## Sc3GaO (P63/mmc)
r2SCAN+D3(BJ)-ATM results
volume per atom: 16.4 Å^3/atom

## LiNbO2 (P63/mmc)
DFT-HSE06 results
volume per atom: 9.4 Å^3/atom
observed: volume 9.66 Å³/atom (diffraction)

## Ca2SrBr6 (P-62m)
DFT-PBEsol results
volume per atom: 27.3 Å^3/atom

## GaSF (R3m)
HSE06+D3 results
volume per atom: 19.4 Å^3/atom